GdP5 (space group P2_1/m) by r²SCAN -> V/N 21 Å³ per atom; vs expt.: volume 20.33 Å³/atom (diffraction)
Ca2ZnN (space group Cmcm) by r²SCAN -> enthalpy of formation -0.7 eV atom⁻¹
CuPtS2 (space group Pmna), neutral missing Cu atom (V_{Cu}), at the Cu-rich extreme by r²SCAN -> energy of formation 1.3 eV
Pb2MgUO6 (space group P21/c) by r²SCAN -> computed Eg 1.5 eV